Computed values

1. Ge8SiC (Imm2), -2.4% biaxial strain in the (001) plane: DFT-r2SCAN volume 19.5 Å³/atom
2. RhPt2Zn (P4/mmm): HSE12s volume 14.3 Å³/atom
3. RuSn2 (I4/mcm), +2% biaxial strain in the (110) plane: DFT-r2SCAN volume 20.1 Å³/atom; vs lab value: unstrained RuSn2 (I4/mcm): volume 19.37 Å³/atom (diffraction)
4. NiAs-type PdTe, +0.5% biaxial strain in the (0001) plane: DFT-HSE06 volume 21.4 Å³/atom; vs lab value: unstrained PdTe (P63/mmc): volume 21.17 Å³/atom (diffraction)